Calculated properties

[PBE0] lanthanum scandate (P-6m2): theoretical min. direct gap = 4.113 eV; vs experimental value: LaScO3 (Pnma): band gap = 6.0 eV (onset of optical conductivity)
[DFT-r2SCAN] Mo4 Nb3 Ti1 (P4/mmm): V/N = 16.4 Å3/atom